formula, space group, case, observed, method, remark, result
ZrCo5Rh4, P4/m, -, -, DFT (r2SCAN), -, ΔHf -0.2 eV/atom
Sc2ZnGe3, Amm2, spin polarisation off, -, DFT (r2SCAN), -, ΔHf -0.5 eV/atom
rhombohedral Bi2Se3, -, -, band gap = 0.28 eV (tetradymite type), r2SCAN+D4, -, calculated lowest direct bandgap 0.69 eV
BaSm2MnHPO2F2, R3m, -, -, DFT (r2SCAN), 4f moments left out, net magnetization 0.0 μ_B/atom
chalcopyrite CdGeAs2, -, -, -, r2SCAN+rVV10, -, net magnetization 0.0 μ_B/atom
Si2O3S, Cmcm, -, -, r2SCAN+rVV10, -, net magnetization 0.0 μ_B/atom
Fe3Zn, Fm-3m, (111) surface plane, -, DFT (r2SCAN), -, vacuum work function 4.1 eV
Mn3RuGaSb5, R3m, -, -, r2SCAN+rVV10, -, calculated density 6.98 g/cc; energy relative to the most stable decomposition products 138 meV atom⁻¹; cohesive energy 3.54 eV/atom; DOS at EF 0.39 per eV per atom
HfMo2Mn, P4mm, -, -, DFT (r2SCAN), -, calculated density 10.56 g/cc; energy relative to the most stable decomposition products 133 meV atom⁻¹; cohesive energy 5.21 eV/atom; DOS at EF 0.67 per eV per atom
alpha-TeO2, -, -, cohesive energy = 3.57 eV per atom (heats of formation), diffusion Monte Carlo on cohesion (with LDA's fixed nodes), -, DMC cohesive energy 3.52 eV/atom
HgGa2S2, Pnnm, -, -, r2SCAN+rVV10, -, ΔHf -0.6 eV/atom
CrAgAl2, P4/mmm, -, -, DFT (r2SCAN), -, ΔHf -0.1 eV/atom
HoCr2Si2, I4/mmm, -, volume = 16.07 Å³/atom (diffraction), DFT (r2SCAN), -, average volume per atom 17 Å³/atom
Zn3HfO5, Cmcm, -, -, "the learned potential PET-MAD, at its own relaxed structure and not DFT's", -, "volume after relaxation with a machine learning potential 10.21 Å³/atom; MLFF-predicted E_form after MLFF relaxation -2.218 eV/atom; formation energy with respect to competing phases, with relaxations and energies from the same ML interatomic potential 159 meV atom⁻¹"
Cu2MnWTe5, P-421m, -, -, hybrid DFT (HSE06), -, calculated lowest direct bandgap 1.47 eV; calculated fundamental gap including spin–orbit effects 1.13 eV
Fr4SnTe4, P-43m, -, -, hybrid DFT (HSE06), -, calculated band gap 2.0 eV
Cu3Mn2SbO6, C2/m, start: HSE06, -, spin-polarised G0W0@HSE06 (with r2SCAN+U's spin-orbit coupling added), -, HSE06+G0W0 band gap with spin-orbit coupling 2.73 eV; energy separation between spin-up and spin-down conduction band minima from one-shot GW on HSE06 with spin-orbit interaction 0.00 eV; separation between the CBM and the lowest empty d state in spin-orbit-corrected one-shot GW starting from HSE06 2.87 eV
Y4Co3RuO14, R-3m, -, -, r2SCAN+U, -, bulk modulus B 200 GPa
La12TiCo6, Cm, -, -, DFT (r2SCAN), the magnetic order is undecided, maximum atomic magnetic moment μ_max 2.38 Bohr magnetons; magnetization 0.00 T; magnitude of the spin polarization at the Fermi level 0.00 %
CoGaTaS5, C2/m, -, -, r2SCAN+rVV10, -, net magnetization 0.0 μ_B/atom
CoRh2Te6, C2/m, -, -, r2SCAN+rVV10, -, ΔHf -0.4 eV/atom
ScTaO3S, Cm, -, -, r2SCAN+rVV10, -, net magnetization 0.0 μ_B/atom
ZrNbWN5, Pbca, -, -, DFT (r2SCAN), -, net magnetization 0.0 μ_B/atom
Cu9GeV3Se12, Cmm2, -, -, DFT (r2SCAN), -, maximum atomic magnetic moment μ_max 1.29 Bohr magnetons; magnetization 0.00 T